How well do first-principles methods describe C2H6O2S (Cmcm)?

Formation energy. Calculations give -0.518 eV/atom with r2SCAN+D3(BJ), -0.491 eV/atom with r2SCAN+rVV10, -0.498 eV/atom with rVV10, -0.486 eV/atom with r2SCAN+D4 and -0.556 eV/atom with SevenNet-0+D3(BJ) (machine-learned potential). Experiment gives -449.8 kJ/mol, or -0.4238 eV/atom (formation enthalpy, quoted from NIST WebBook).

Volume. Calculations give 9.1 Å³/atom with r2SCAN+D4, 8.744 Å³/atom with SevenNet-0+D3(BJ) (machine-learned potential) and 8.92 Å³/atom with r2SCAN+rVV10. Measurements give 9.22 Å³/atom (4 K, diffraction).